Computed values

beta-BiAsO4 was studied in a calculation of effective masses (r2SCAN on HSE06's structure, without spin-orbit coupling), where its avg. m_h* equals 1.27 m_0, its DOS effective mass of electrons m_de equals 1.582 m_0, its smallest principal value of the conduction-band effective mass tensor equals 0.553 m_0, its m*_e along the heaviest axis equals 0.699 m_0, its interband spacing to the next-higher band at the electron band edge equals 1.45 eV and its valence-band DOS effective mass equals 3.012 m_0. Experimentally, Na2SrSnS4 (R3c) has a band gap of 3.12 eV (powder, optical absorption edge). Within DD-r2SCANH with spin-orbit coupling, Na2SrSnS4 [Fmm2] is found to have a calculated bandgap energy of 4.07 eV. ScReSi [No. 189] was studied in a learned potential, harmonic, on a structure that the potential relaxed and DFT didn't, where its frequency of the softest zone-centre optic mode with a machine-learning interatomic potential (negative when imaginary) equals 114 cm⁻¹, its ML-potential frequency of the top Gamma-point phonon excluding the LO shift equals 424 cm⁻¹, its lowest phonon frequency at cell-doubling wavevectors from a machine-learning potential (negative if imaginary) equals 74 cm⁻¹, its most negative phonon frequency (MLIP, 0 if no imaginary modes) equals 0 cm⁻¹, its maximum phonon frequency (machine-learning potential) equals 434 cm⁻¹ and its average phonon frequency from a machine-learning interatomic potential equals 237 cm⁻¹. PtIrO4 [Cmmm] was studied in DFT-PBEsol, where its mass density equals 11.68 g/cm^3 and its Fermi-level density of states equals 0.71 per eV per atom. Within DFT-r2SCAN, Hf4In5Al [No. 83] is found to have a magnetization M of 0.00 Bohr magnetons per atom. eulytite-type Bi4Ge3O12 was studied in DFT-r2SCAN, where its magnetization M equals 0.00 Bohr magnetons per atom. As measured, TiO2 (P42/mnm) has a refractive index of 2.6 (rutile, single crystal, at 1000 nm) and a size of the birefringence of 0.279 (rutile, single crystal, at 650 nm). Within r2SCAN+rVV10 with independent particles and HSE06's gap, at long wavelengths, rutile TiO2 [No. 136] (gap: HSE06, wavelength: 589, thickness: 500) is found to have a n(0) (IPA) of 2.45 and a static birefringence Δn (IPA) of 0.178. Within DFT-r2SCAN, Li3AlF6 [R3] is found to have a static ε_r of 6.9. Within DFT-PBEsol, Li2B4O7 [No. 110] is found to have a magnetization M of 0.00 Bohr magnetons per atom. Within r2SCAN+rVV10, Mg3SnI6Cl2 [No. 164] is found to have a magnetization M of 0.00 Bohr magnetons per atom. Within DFT-HSE06, LaAgO2 [No. 166] is found to have a calculated bandgap energy of 4.23 eV. Within HSE06, intrinsic part, bands filled at 300 K, Pt2Cu2Zn [I4/mmm] is found to have an intrinsic spin Hall conductivity calculated with HSE06 of 476 ħ/e S/cm and a HSE06 intrinsic SHC for a spin current polarized along its flow direction of 101 ħ/e S/cm. Within r2SCAN+rVV10, K2NbOBr5 [No. 44] is found to have a calculated bandgap energy of 1.08 eV. CsNi2Sb2 [No. 12] was studied in DFT-r2SCAN, where its magnetization M equals 0.00 Bohr magnetons per atom. Within DFT-HSE06, chalcopyrite CdSnP2 is found to have a magnetization M of 0.00 Bohr magnetons per atom. BSeBr [Cc] was studied in r2SCAN+D4, where its magnetization M equals 0.00 Bohr magnetons per atom. When ThOSe (P4/nmm) is measured, the volume is 18.88 Å³/atom (100 K, diffraction). ThOSe [P4/nmm] was studied in r2SCAN+rVV10, where its cell volume per atom equals 19.0 A^3/atom. Within r2SCAN+rVV10, NaBiP2Se6 [No. 4] is found to have a formation energy of -0.44 eV/atom. cubic perovskite RbTaO3 was studied in DFT-r2SCAN, where its electron effective mass equals 0.46 m_0. Y2Rh3Si [No. 194] was studied in r2SCAN+rVV10, where its magnetization M equals 0.00 Bohr magnetons per atom. Y3Al [No. 221] was studied in DFT-r2SCAN, where its mass density equals 4.43 g/cm^3, its E_hull (compound itself excluded from the hull) equals 64 meV atom⁻¹, its cohesive energy equals 4.18 eV/atom and its Fermi-level density of states equals 0.79 per eV per atom. NaAu(IO3)4 [No. 1] was studied in DFT-r2SCAN, where its mass density equals 5.40 g/cm^3, its E_hull (compound itself excluded from the hull) equals 7 meV atom⁻¹ and its cohesive energy equals 2.85 eV/atom. Measurements on AgI (iodyrite, P63mc) find a size of the birefringence of 0.01 (single crystal, at 589 nm). Measurements on AgI (phase not stated) find a refractive index of 2.202 (at 589 nm, interference). AgI [R3m] was studied in r2SCAN, of the electrons alone, at long wavelengths, where its RI equals 2.465 and its refractive index anisotropy (Δn) equals 0.090. InZrS2 [No. 160] was studied in DFT-r2SCAN, where its frequency of the softest optical mode at the Brillouin-zone center equals -23 cm⁻¹ and its maximum zone-center phonon frequency without the nonanalytic correction equals 341 cm⁻¹. VTc [No. 221] was studied in DFT-r2SCAN, where its resistivity ρ at 300 K equals 6.0 micro-ohm cm. Within phonons alone in r2SCAN, at 300 K, CaTh2As3 [No. 71] is found to have an electron MFP at room temperature from r²SCAN of 9.7 nm. As measured, ZnGeP2 (I-42d) has a smallest direct gap of 2.37 eV (chalcopyrite, 300 K, A transition, pseudodirect material) and a density of 4.17 g/cm³ (chalcopyrite). chalcopyrite ZnGeP2 was studied in DFT-HSE06, where its calculated smallest direct gap equals 2.06 eV, its mass density equals 4.13 g/cm^3 and its E_hull (compound itself excluded from the hull) equals -36 meV atom⁻¹. Within r2SCAN+rVV10, KNaBe2F6 [No. 2] is found to have a mass density of 2.34 g/cm^3, an E_hull (compound itself excluded from the hull) of 29 meV atom⁻¹ and a cohesive energy of 4.87 eV/atom. Nb2Zn5Ga [I4/mmm] was studied in DFT-r2SCAN, where its resistivity ρ at 300 K equals 9.5 micro-ohm cm. Within r2SCAN+rVV10, BaI3Br3 [No. 42] is found to have a cell volume per atom of 40.9 A^3/atom. NaTi2NbS6 [P-31m] was studied in r2SCAN+rVV10, where its mass density equals 3.22 g/cm^3, its E_hull (compound itself excluded from the hull) equals 48 meV atom⁻¹, its cohesive energy equals 5.08 eV/atom and its Fermi-level density of states equals 0.46 per eV per atom. Within DFT-r2SCAN, LuVN2 [No. 194] is found to have a formation energy of -1.50 eV/atom.